Pt2VS6 (C2/m, monoclinic) by r²SCAN+D3(BJ) -> mean atomic volume 19.3 A^3/atom
NiAs-type MgTe (P63/mmc), +1.5% biaxial strain in the (0001) plane by r²SCAN+D3(BJ)-ATM -> mean atomic volume 26.5 A^3/atom; vs measured: unstrained MgTe (P63mc): volume 32.42 Å³/atom (diffraction)
Sn2CuPd2 (P-3m1, trigonal) by BEEF-vdW -> mean atomic volume 19.6 A^3/atom
CdBaSe2O6 (R-3, rhombohedral) by r²SCAN+D3(BJ) -> mean atomic volume 16.1 A^3/atom; vs measured: CdBaSe2O6 (Pnma): volume 16.10 Å³/atom (273 K, diffraction)
Mn2AsPSe8 (P-1) by r²SCAN+rVV10 -> mean atomic volume 21.8 A^3/atom
AlBN2 (P-4m2, tetragonal), under an applied pressure of 2.5 GPa by PET-OMat-S (machine-learned potential) -> mean atomic volume 8.1 A^3/atom
Sn2Cu4S2Te3Se (P1, triclinic) by HSE06 hybrid DFT -> mean atomic volume 25.0 A^3/atom
Cs2KRbAu2P2 (Pm) by HSE06 hybrid DFT -> mean atomic volume 33.1 A^3/atom
Sr3Ca3CoCu2Al3 (Cm) by HSE06 hybrid DFT -> mean atomic volume 31.3 A^3/atom
MoTa3Nb2C3 (P3m1) by PET-OMat-S (machine-learned potential) -> mean atomic volume 13.8 A^3/atom
SnHgNa2Cl6 (R3, rhombohedral) by PET-MAD-S 1.6 (machine-learned potential) -> mean atomic volume 26.6 A^3/atom
PtSrGe3 (I4mm, tetragonal), +3.6% [001] uniaxial strain by PET-MAD-S 1.6 (machine-learned potential) -> mean atomic volume 21.0 A^3/atom
TlHf2N (P63/mmc, hexagonal) by r2SCAN meta-GGA -> mean atomic volume 17.0 A^3/atom
In4CuAu (P4/mmm, tetragonal) by MACE-MPA-0 (machine-learned potential) -> mean atomic volume 23.5 A^3/atom
LiCl (P63/mmc, hexagonal) by r2SCAN meta-GGA -> mean atomic volume 19.6 A^3/atom; vs measured: LiCl (Fm-3m): volume 17.00 Å³/atom (diffraction)
K2GeBr4 (C2/m, monoclinic), biaxial ε∥ = +0.5%, (001) plane by PET-MAD-S 1.6 (machine-learned potential) -> mean atomic volume 32.0 A^3/atom
Zn2SnBe2Se5 (Imm2, orthorhombic) by DFT (PBEsol) -> mean atomic volume 21.6 A^3/atom
L21 AlCu2Mn by TPSS -> mean atomic volume 12.7 A^3/atom; vs measured: volume 13.17 Å³/atom (diffraction)
GaIn2Te2Se (P-3m1, trigonal), biaxial ε∥ = +3%, (11-20) plane by r²SCAN+SOC -> mean atomic volume 27.8 A^3/atom
ullmannite-type BiIrSe by vdW-DF3-opt1 -> mean atomic volume 21.1 A^3/atom
MnTi3Ta2 (R-3m, rhombohedral) by r2SCAN meta-GGA -> mean atomic volume 16.0 A^3/atom
ZnSiN2 (I-42d, tetragonal), under an applied pressure of 10 GPa by DFT (PBEsol) -> mean atomic volume 9.8 A^3/atom
La2AsTe (R-3m) by DFT-LDA -> mean atomic volume 30.2 A^3/atom
Mo3Ta (P4/mmm, tetragonal) by PET-OMAD-S (machine-learned potential) -> mean atomic volume 15.8 A^3/atom
InTi3 (I4/mmm, tetragonal), -1% [001] uniaxial strain by DFT (PBEsol) -> mean atomic volume 17.4 A^3/atom
Al3InSbAs3 (P3m1, trigonal) by DFT (PBEsol) -> mean atomic volume 25.6 A^3/atom
CdSe (R3m, rhombohedral) by r²SCAN0 -> mean atomic volume 28.5 A^3/atom; vs measured: CdSe (P63mc): volume 28.05 Å³/atom (diffraction)
SnAgCuBaGe (Imm2, orthorhombic) by HSEsol -> mean atomic volume 22.8 A^3/atom
Sn3AgBa (I4mm, tetragonal) by AM05 -> mean atomic volume 28.1 A^3/atom
AlScN2 (P3m1, trigonal), -1.5% [11-20] uniaxial strain by PET-MAD-S 1.6 (machine-learned potential) -> mean atomic volume 12.3 A^3/atom
ZnAu2Pd (I-4m2, tetragonal) by r2SCAN meta-GGA -> mean atomic volume 15.9 A^3/atom
HgMg4Se4Te (Imm2) by PET-OMAD-S (machine-learned potential) -> mean atomic volume 28.0 A^3/atom